DFT results

formula, symmetry, lab value, theory, atomic volume [Å³ per atom]
Ta3Ni5Sb5, #5, -, DFT (r2SCAN), 19.5
RaCeO3, #74, -, DFT (r2SCAN), 17.8
RbBaInAs2, #12, -, r2SCAN+rVV10, 34.9
Sr2Zn4SnSi3, #115, -, DFT (r2SCAN), 20.3
SrMgZnIn2, #107, -, DFT (r2SCAN), 25.7
Pd3Pt2Zn2, #12, -, DFT (r2SCAN), 14.6
MgNiCuSn, F-43m, -, DFT (r2SCAN), 14.9
FePd2Ag, #123, -, DFT (r2SCAN), 15.1
TiF, #166, -, r2SCAN+U+rVV10, 13.4
Sc6GeP2Te3, #12, -, DFT (r2SCAN), 22.4
C7H4Ag2O6S, #2, "volume 11.41 Å³/atom (295 K, diffraction)", r2SCAN+rVV10, 10.9
ScZr2Ga6, #191, -, DFT (r2SCAN), 17.8
MoCr3Rh4, #139, -, DFT (r2SCAN), 13.8
C11H13N3O8, #2, -, r2SCAN+rVV10, 8.9
Ca6RhPd5, #65, -, DFT (r2SCAN), 21.1
CaNi2Ir3, #191, -, DFT (r2SCAN), 15.7
C10H9NO3, #2, "volume 9.69 Å³/atom (293 K, diffraction)", r2SCAN+rVV10, 9.1
Ni2CoTe3, #11, -, r2SCAN+rVV10, 20.8
Cu4CrTe4, #121, -, DFT (r2SCAN), 23.4
half-Heusler NbCoGe, -, -, DFT (r2SCAN), 15.2
K2TeF7, #15, -, DFT (r2SCAN), 16.5
Ca3Au2Sn4, #12, -, DFT (r2SCAN), 25.4
Ti3SeCl7, #143, -, r2SCAN+U+rVV10, 23.7
BaPbHgO2I2, #8, -, r2SCAN+rVV10, 27.2